Simulation summary

Formula & Space group & System & Functional & Remark & Atomic volume [Å^3/atom] & observed \\
\hline
Mn2NF & R-3m, no. 166 & - & PBEsol & not the ground state & 10.1 & - \\
Cd2SeTe & P3m1, no. 156 & 4 GPa & bond-order (force field) & - & 28.2 & - \\
RuPtCu2Al8 & C222 & - & r²SCAN & - & 15.1 & - \\
AlB7P8 & Fmm2, no. 42 & - & MACE-MPA-0+D3(BJ) (machine-learned potential) & - & 15.6 & - \\
CoNi2Cu4 & Imm2, no. 44 & +2.25% strain applied along the [010] axis & MACE-MPA-0 (machine-learned potential) & - & 11.6 & - \\
InGaAlN3 & Cm, no. 8 & - & PBE & - & 12.7 & - \\
KPtS6I & P312, no. 149 & - & PBEsol & - & 26.9 & - \\
Fe2CoPd & P4/mmm, no. 123 & (001) plane strained biaxially by -4.5% & EAM (force field) & - & 12.3 & - \\
LaYAl2O6 & R32, no. 155 & (0001) plane strained biaxially by +1% & MACE-MPA-0 (machine-learned potential) & - & 11.0 & - \\
KNaI2 & R-3m, no. 166 & (0001) plane strained biaxially by -1.5% & r²SCAN & - & 38.2 & - \\
HfTa2Si6 & C222 & - & PET-OMat-S (machine-learned potential) & - & 15.2 & - \\
Sn2Cd2SSe3 & Pm & - & LDA & - & 23.4 & - \\
Ga2Al2GeO8 & C2/m, no. 12 & 6 GPa & PBEsol & - & 10.0 & - \\
HfGe2SiO8 & Imm2, no. 44 & 4 GPa & PET-OMat-S (machine-learned potential) & - & 9.9 & - \\
Mg10Al3Cd & Cm, no. 8 & - & PET-MAD-S 1.6 (machine-learned potential) & - & 21.4 & - \\
HfTa & R-3m, no. 166 & - & LDA & - & 19.0 & - \\
CdSnO3 & R32, no. 155 & (0001) plane strained biaxially by -3% & r²SCAN & - & 12.5 & - \\
HfZr4CN4 & R3m & +3% biaxial strain in the (0001) plane & PET-MAD-S 1.6 (machine-learned potential) & - & 12.7 & - \\
PtSeTe & P3m1, no. 156 & 0.5 GPa & vdW-DF2 & doubtful: it relaxed to a cell whose proportions differ from the given one's by over 8% & 26.6 & - \\
SrLa2P2Cl2 & Cc, no. 9 & (001) plane strained biaxially by +0.5% & PET-MAD-S 1.6 (machine-learned potential) & - & 26.9 & - \\
LuRu3B2 & P6/mmm, no. 191 & (0001) plane strained biaxially by +1.5% & r²SCAN & - & 13.1 & unstrained LuRu3B2 (P6/mmm): volume 12.88 Å³/atom (diffraction) \\
In8N5Sb3 & Pm, no. 6 & - & PBE & - & 23.8 & - \\
Fe2Co3 & I4/mmm, no. 139 & - & EAM (force field) & - & 11.3 & - \\
CoAg & P-6m2, no. 187 & (11-20) plane strained biaxially by -2% & PBEsol & - & 13.5 & - \\